Crystal & Space group & measured & Functional & Result \\
\hline
tungsten sulfoselenide & P-3m1 & - & Boltzmann equation in r2SCAN+rVV10 & fraction of the phonon thermal conductivity carried by interband tunneling at 300 K (r2SCAN BTE) 0.03 %; ratio of largest to smallest principal lattice thermal conductivity at 300 K from the phonon Boltzmann equation at the r²SCAN level 41.72; worst-direction phonon thermal conductivity k$_{ph}$ at 300 K (Boltzmann transport, r2SCAN) 1.94 W/m-K; mean relative phonon linewidth at 300 K (BTE, r2SCAN) 0.18 %; direction-averaged lattice contribution to the thermal conductivity at 300 K from Boltzmann transport theory at the r2SCAN level 54.47 W/m-K \\
chalcopyrite silver gallium selenide & - & thermal conductivity = 1 W/(m K) (295 K) & Boltzmann equation in r2SCAN & fraction of the phonon thermal conductivity carried by interband tunneling at 300 K (r2SCAN BTE) 15.11 %; ratio of largest to smallest principal lattice thermal conductivity at 300 K from the phonon Boltzmann equation at the r²SCAN level 1.15; worst-direction phonon thermal conductivity k$_{ph}$ at 300 K (Boltzmann transport, r2SCAN) 0.74 W/m-K; mean relative phonon linewidth at 300 K (BTE, r2SCAN) 5.08 %; direction-averaged lattice contribution to the thermal conductivity at 300 K from Boltzmann transport theory at the r2SCAN level 0.81 W/m-K \\
CsGdCdTe3 & Cmcm & - & Boltzmann equation in r2SCAN+rVV10 & fraction of the phonon thermal conductivity carried by interband tunneling at 300 K (r2SCAN BTE) 7.27 %; mean relative phonon linewidth at 300 K (BTE, r2SCAN) 2.16 % \\
pyrite-type tin dioxide & Pa-3 & SnO2 (P42/mnm): thermal conductivity = 30.3 W/(m K) (ceramic, 311 K, 98% SnO2, bulk density 6.62 g/cm3) & Boltzmann equation in r2SCAN & fraction of the phonon thermal conductivity carried by interband tunneling at 300 K (r2SCAN BTE) 2.00 %; ratio of largest to smallest principal lattice thermal conductivity at 300 K from the phonon Boltzmann equation at the r²SCAN level 1.00; worst-direction phonon thermal conductivity k$_{ph}$ at 300 K (Boltzmann transport, r2SCAN) 19.93 W/m-K; mean relative phonon linewidth at 300 K (r2SCAN) 1.0 %; average lattice thermal conductivity at 300 K (r2SCAN) 19.93 W/m-K \\
GeTeS & P2$_{1}$/c & - & Boltzmann equation in r2SCAN+rVV10 & fraction of the phonon thermal conductivity carried by interband tunneling at 300 K (r2SCAN BTE) 2.66 %; ratio of largest to smallest principal lattice thermal conductivity at 300 K from the phonon Boltzmann equation at the r²SCAN level 2.54; worst-direction phonon thermal conductivity k$_{ph}$ at 300 K (Boltzmann transport, r2SCAN) 1.24 W/m-K; mean relative phonon linewidth at 300 K (BTE, r2SCAN) 1.10 %; r²SCAN+rVV10 κ$_{l}$,avg at T = 300 K 2.12 W/m-K \\
SrZnPF & P4/nmm & - & Boltzmann equation in r2SCAN & fraction of the phonon thermal conductivity carried by interband tunneling at 300 K (r2SCAN BTE) 3.00 %; ratio of largest to smallest principal lattice thermal conductivity at 300 K from the phonon Boltzmann equation at the r²SCAN level 1.51; worst-direction phonon thermal conductivity k$_{ph}$ at 300 K (Boltzmann transport, r2SCAN) 4.47 W/m-K; mean relative phonon linewidth at 300 K (BTE, r2SCAN) 2.10 %; direction-averaged lattice contribution to the thermal conductivity at 300 K from Boltzmann transport theory at the r2SCAN level 6.00 W/m-K; r²SCAN κ$_{l}$,avg at T = 300 K and grain size d = 20 nm 2.62 W/m-K \\
Y2BeAlBO7 & No. 4 & - & Boltzmann equation in r2SCAN & fraction of the phonon thermal conductivity carried by interband tunneling at 300 K (r2SCAN BTE) 9.50 %; ratio of largest to smallest principal lattice thermal conductivity at 300 K from the phonon Boltzmann equation at the r²SCAN level 1.17; worst-direction phonon thermal conductivity k$_{ph}$ at 300 K (Boltzmann transport, r2SCAN) 5.24 W/m-K; mean relative phonon linewidth at 300 K (BTE, r2SCAN) 1.78 %; average lattice thermal conductivity at 300 K (r2SCAN) 5.73 W/m-K \\
Sr2CdP2 & Cmc21 & - & Boltzmann equation in r2SCAN+rVV10 & fraction of the phonon thermal conductivity carried by interband tunneling at 300 K (r2SCAN BTE) 3.84 %; ratio of largest to smallest principal lattice thermal conductivity at 300 K from the phonon Boltzmann equation at the r²SCAN level 1.94; worst-direction phonon thermal conductivity k$_{ph}$ at 300 K (Boltzmann transport, r2SCAN) 1.96 W/m-K; mean relative phonon linewidth at 300 K (BTE, r2SCAN) 1.50 %; r²SCAN+rVV10 κ$_{l}$,avg at T = 300 K 2.8 W/m-K \\
ZnGaAsS & R3m & - & Boltzmann equation in r2SCAN+rVV10 & fraction of the phonon thermal conductivity carried by interband tunneling at 300 K (r2SCAN BTE) 0.50 %; ratio of largest to smallest principal lattice thermal conductivity at 300 K from the phonon Boltzmann equation at the r²SCAN level 1.05; worst-direction phonon thermal conductivity k$_{ph}$ at 300 K (Boltzmann transport, r2SCAN) 21.70 W/m-K; mean relative phonon linewidth at 300 K (BTE, r2SCAN) 1.40 %; direction-averaged lattice contribution to the thermal conductivity at 300 K from Boltzmann transport theory at the r2SCAN level 22.43 W/m-K \\
SbO(PO4) & C2/c & - & Boltzmann equation in r2SCAN & fraction of the phonon thermal conductivity carried by interband tunneling at 300 K (r2SCAN BTE) 3.99 %; ratio of largest to smallest principal lattice thermal conductivity at 300 K from the phonon Boltzmann equation at the r²SCAN level 1.88; worst-direction phonon thermal conductivity k$_{ph}$ at 300 K (Boltzmann transport, r2SCAN) 4.77 W/m-K; mean relative phonon linewidth at 300 K (BTE, r2SCAN) 1.79 %; average lattice thermal conductivity at 300 K (r2SCAN) 6.53 W/m-K \\
zinc-blende magnesium selenide & - & - & Boltzmann equation in r2SCAN+rVV10 & fraction of the phonon thermal conductivity carried by interband tunneling at 300 K (r2SCAN BTE) 1.00 %; ratio of largest to smallest principal lattice thermal conductivity at 300 K from the phonon Boltzmann equation at the r²SCAN level 1.00; worst-direction phonon thermal conductivity k$_{ph}$ at 300 K (Boltzmann transport, r2SCAN) 25.40 W/m-K; mean relative phonon linewidth at 300 K (BTE, r2SCAN) 0.70 %; r²SCAN+rVV10 κ$_{l}$,avg at T = 300 K 25.4 W/m-K \\
PtSiSb & Pbca & - & Boltzmann equation in r2SCAN+rVV10 & fraction of the phonon thermal conductivity carried by interband tunneling at 300 K (r2SCAN BTE) 1.00 %; ratio of largest to smallest principal lattice thermal conductivity at 300 K from the phonon Boltzmann equation at the r²SCAN level 1.69; worst-direction phonon thermal conductivity k$_{ph}$ at 300 K (Boltzmann transport, r2SCAN) 12.53 W/m-K; mean relative phonon linewidth at 300 K (BTE, r2SCAN) 0.50 %; direction-averaged lattice contribution to the thermal conductivity at 300 K from Boltzmann transport theory at the r2SCAN level 16.59 W/m-K; direction-averaged lattice thermal conductivity κ$_{L}$ for 20 nm grains at 300 K from dispersion-corrected r2SCAN 3.133 W/m-K \\
Ti6Ga2O & Fm-3m & - & Boltzmann equation in r2SCAN & fraction of the phonon thermal conductivity carried by interband tunneling at 300 K (r2SCAN BTE) 2.84 %; ratio of largest to smallest principal lattice thermal conductivity at 300 K from the phonon Boltzmann equation at the r²SCAN level 1.00; worst-direction phonon thermal conductivity k$_{ph}$ at 300 K (Boltzmann transport, r2SCAN) 12.89 W/m-K; mean relative phonon linewidth at 300 K (BTE, r2SCAN) 0.76 %; average lattice thermal conductivity at 300 K (r2SCAN) 12.9 W/m-K \\
Zn3BeTe4 & P-43m & - & Boltzmann equation in r2SCAN+rVV10 & fraction of the phonon thermal conductivity carried by interband tunneling at 300 K (r2SCAN BTE) 0.91 %; ratio of largest to smallest principal lattice thermal conductivity at 300 K from the phonon Boltzmann equation at the r²SCAN level 1.00; worst-direction phonon thermal conductivity k$_{ph}$ at 300 K (Boltzmann transport, r2SCAN) 16.46 W/m-K; mean relative phonon linewidth at 300 K (BTE, r2SCAN) 0.67 %; direction-averaged lattice contribution to the thermal conductivity at 300 K from Boltzmann transport theory at the r2SCAN level 16.46 W/m-K \\
orthorhombic LuAP & - & thermal conductivity = 11 W/(m K) (perovskite, single crystal, 298 K, undoped, approximate average of literature data) & Boltzmann equation in r2SCAN & fraction of the phonon thermal conductivity carried by interband tunneling at 300 K (r2SCAN BTE) 4.65 %; ratio of largest to smallest principal lattice thermal conductivity at 300 K from the phonon Boltzmann equation at the r²SCAN level 1.11; worst-direction phonon thermal conductivity k$_{ph}$ at 300 K (Boltzmann transport, r2SCAN) 10.33 W/m-K; mean relative phonon linewidth at 300 K (BTE, r2SCAN) 1.39 %; average lattice thermal conductivity at 300 K (r2SCAN) 11.08 W/m-K \\
Sr2GaTaO6 & I4/m & - & Boltzmann equation in r2SCAN & fraction of the phonon thermal conductivity carried by interband tunneling at 300 K (r2SCAN BTE) 11.95 %; ratio of largest to smallest principal lattice thermal conductivity at 300 K from the phonon Boltzmann equation at the r²SCAN level 1.24; worst-direction phonon thermal conductivity k$_{ph}$ at 300 K (Boltzmann transport, r2SCAN) 4.24 W/m-K; mean relative phonon linewidth at 300 K (BTE, r2SCAN) 3.05 %; direction-averaged lattice contribution to the thermal conductivity at 300 K from Boltzmann transport theory at the r2SCAN level 4.57 W/m-K; r²SCAN κ$_{l}$,avg at T = 300 K and grain size d = 20 nm 3.37 W/m-K \\